Computed values

Tl<sub>3</sub>Ag<sub>2</sub>BiTe<sub>4</sub> in C2/m | HSE06 | calculated band-gap energy 0.8 eV
TiVB<sub>4</sub> in P6/mmm | r²SCAN | calculated band-gap energy 0.0 eV
AsO2 in Pnma | DD-r²SCANH with spin-orbit coupling | calculated band-gap energy 7.3 eV
Sc<sub>3</sub>NiC<sub>4</sub> in Immm | r²SCAN | calculated band-gap energy 0.0 eV; vs experimental value: band gap 0 eV (a metal, no gap)
monoclinic HfO<sub>2</sub> in P2<sub>1</sub>/c | HSE06 | calculated band-gap energy 5.7 eV; vs experimental value: band gap 5.9 eV
AlAsO<sub>3</sub> in R-3 | HSE06 | calculated band-gap energy 5.1 eV
VWO<sub>5</sub>(OH) in P1 | HSE06 | calculated band-gap energy 3.4 eV
NaNbSi<sub>2</sub>O<sub>7</sub>·3H<sub>2</sub>O in P1 | HSE06 | calculated band-gap energy 5.4 eV